Simulation summary

## Au4Ag4Cd (space group I4/mmm)
r2SCAN+SOC results
remark: doubtful: it includes the strain energy of another functional's geometry
ΔH_f: -0.10 eV/atom

## Mg2YAsO6 (space group R3)
HSE06+BSE results
exciton binding energy (lowest direct state): 1.560 eV
spectral position of the lowest-energy bright exciton: 5.095 eV
refractive index at 589 nm including excitonic effects: 1.916

## Sc3Ru4Sb (space group R-3m)
DFT-r2SCAN results
electronic DOS in a window of about ±0.2 eV centered on the Fermi energy: 0.611 states/eV per atom

## Ni3PdPt4Pb4 (space group I4mm)
BLYP results
electronic DOS in a window of about ±0.4 eV centered on the Fermi energy: 0.798 states/eV per atom

## CrV3 (space group P4/nmm)
MS1 results
electronic DOS in a window of about ±0.2 eV centered on the Fermi energy: 1.331 states/eV per atom

## W3CrB4 (space group Imm2), ε_[100] = +1.5%, uniaxial
DFT (LDA) results
electronic DOS in a window of about ±0.2 eV centered on the Fermi energy: 0.465 states/eV per atom

## Ni5CuIn4 (space group P4/mmm)
N12 results
electronic DOS in a window of about ±0.2 eV centered on the Fermi energy: 0.463 states/eV per atom

## Mg5BeNiS8 (space group Immm)
DFT-PBEsol results
Θ_D (elastic): 502.6 K

## NaLiBeGeSe4 (space group I-4), +1% uniaxial deformation along [001], cell otherwise fixed
DFT-r2SCAN results
orientationally averaged effective hole mass (harmonic average): 0.640 m_e

## KLaSb (space group Imm2), 6 GPa
WC results
electronic DOS in a window of about ±0.2 eV centered on the Fermi energy: 0.641 states/eV per atom

## Rb4ZnCdGeSn (space group Cm)
DFT-r2SCAN results
V/N: 38.5 Å³ per atom

## Hf2Nb2C3 (space group C2/m)
DFT-r2SCAN results
ΔH_f: -0.93 eV/atom

## Ta4Os2NiPdSn4 (space group I-4)
DFT-PBEsol results
calculated minimum vertical band gap: 0.812 eV

## W5Mo3 (space group P4/mmm)
DFT-PBEsol results
V/N: 15.6 Å³ per atom

## CIN (space group Pmmn), 1.5 GPa
DD-r2SCANH results
calculated energy gap: 6.16 eV

## SnSi7 (space group R-3m), constrained to the GeSi7 lattice
DFT-r2SCAN results
electronic DOS in a window of about ±0.4 eV centered on the Fermi energy: 0.141 states/eV per atom

## Cs2MgPbP2 (space group P-4m2)
PET-OMat-S (machine-learned potential) results
remark: without LO-TO splitting
highest phonon wavenumber at q = 0 (without LO–TO splitting): 235 cm⁻¹

## SrAg4Sn (space group F-43m)
DFT-r2SCAN results
V/N: 21.5 Å³ per atom

## 1T-niobium diselenide (space group P-3m1), ε_[11-20] = -2.4%, uniaxial
r2SCAN+rVV10 results
V/N: 21.7 Å³ per atom
observed: unstrained NbSe2 (P-6m2): volume = 22.24 Å³/atom (diffraction)

## Rb2AgTlF6 (space group C2/m)
DFT-PBEsol results
effective mass of electrons: 0.51 m_e

## PtZn8 (space group I4/mmm)
DFT-r2SCAN results
calculated energy gap: 0.00 eV

## LiTePSe (space group R3m)
DFT-HSE06 results
calculated energy gap: 0.36 eV

## Pb4HgTe5 (space group I4/mmm)
GFN1-xTB (tight binding) results
wavenumber of the lowest-lying optical phonon at the Brillouin zone centre (negative if imaginary): 20.26 cm⁻¹

## InGa3Te2Se2 (space group Cm)
r2SCAN+D3(BJ) results
orientationally averaged effective hole mass (harmonic average): 0.250 m_e